Simulation summary

PBEsol+SOC run on BaMnS3 (space group P63/mmc), spins ferromagnetic finished: highest spin magnetic moment among all atomic sites = 2.752 μB
HSE06 run on MnY2Se4 (space group No. 227), constrained to the Y2ZnSe4 lattice finished: highest spin magnetic moment among all atomic sites = 4.498 μB
PBE run on ZrTiFe4 (space group P-3m1) finished: highest spin magnetic moment among all atomic sites = 1.830 μB
PBE+U run on rutile-type NiF2 finished: highest spin magnetic moment among all atomic sites = 1.838 μB; vs experiment: ordered moment = 2 μB (rutile, for Ni)
PBE+U run on Na2V6O13 (space group C2/m) finished: highest spin magnetic moment among all atomic sites = 1.160 μB
r²SCAN run on CrVO4-type PVO4 (space group Cmcm), -2.25% biaxial strain in the (001) plane, other dimensions held finished: highest spin magnetic moment among all atomic sites = 1.883 μB, mean biaxial stress (tension positive) = -8.348 GPa; vs experiment: unstrained PVO4 (Cmcm): ordered moment = 0.8 μB (for V, 2 K, neutron powder diffraction)
HSE06 run on ScMn2BiO6 (space group No. 146), biaxial ε_∥ = -0.8%, (0001) plane finished: highest spin magnetic moment among all atomic sites = 4.338 μB
LDA run on IrNa4O4 (space group No. 87), -1.2% [110] uniaxial strain finished: highest spin magnetic moment among all atomic sites = 1.267 μB, elastic strain energy = 0.706 meV/atom, uniaxial stress σ (positive in tension) = -1.348 GPa